- cubic argentous oxide (Pn-3m, cubic), -1.5% equibiaxial strain in (001), other strain components zero: PET-OMat-S (machine-learned potential) softest optical mode frequency at q = 0 (negative if unstable) 24.29 1/cm
- cubic BZO: r2SCAN calculated E_gap 3.85 eV; vs experiment: band gap 5.1 eV (powder, UV-vis diffuse reflectance)
- IrSn2 (Fm-3m): PBEsol lattice constant a 6.346 Å, density 11.16 g cm⁻³, average nearest-neighbour interatomic distance 2.748 Å; vs experiment: a = 6.338 Å (diffraction)
- WVSTe3 (P3m1, trigonal): rVV10 highest spin moment of any atom 0.875 μB
- yttrium orthoferrite (R3c, rhombohedral): revPBE calculated E_gap 1.30 eV; vs experiment: YFeO3 (Pnma): band gap 2.58 eV (indirect, n-type)
- TiRh (Pm-3m, cubic), in the unit cell of FeRh: optB88-vdW (remark: without LO-TO splitting) highest optical phonon frequency at Γ 230 1/cm
- Bi4S3Te3, sheet, +0.8% biaxial strain in its plane: GLLB-SC directionally averaged hole effective mass (harmonic mean) 0.291 m₀
- CaC2-type barium peroxide, shear strain of +3.6% between the [001] and [100] directions: LAK CBM effective mass 0.58 m₀
- TaNbP2 (Cm, monoclinic): MACE-MPA-0 (machine-learned potential) (remark: without LO-TO splitting) highest optical phonon frequency at Γ 254 1/cm
- Ta2PbSiGe4 (P-42m, tetragonal), biaxial ε∥ = +1%, (001) plane: PET-MAD-S 1.6 (machine-learned potential) volume per atom 26.2 Å3/atom
- HfTiV2O8 (Cmm2, orthorhombic): r2SCAN total magnetic moment per atom 0.17 μB/atom
- NaTaN2 (R-3m, rhombohedral), in the unit cell of CuTaN2: r2SCAN average nearest-neighbour interatomic distance 1.974 Å, ⟨d⟩ from the Na site to its 2 NNs 1.948 Å
- Hf2CoNi3Si4 (C222, orthorhombic), -3% axial strain in the [100] direction: PBEsol total magnetic moment per atom 0.05 μB/atom
- PdNiGeSi (Pm, monoclinic), -1% axial strain in the [100] direction: PBEsol density of states within about 0.4 eV of the Fermi energy 0.281 states/eV per atom, strain energy 0.601 meV per atom, longitudinal stress in uniaxial tension (+) or compression (−) -1.433 GPa
- cadmium(II) chloride, isolated sheet: PBE calculated smallest direct gap 4.095 eV
- Au4AgIn2Sn (Pmm2, orthorhombic): PBE density of states within about 0.2 eV of the Fermi energy 0.305 states/eV per atom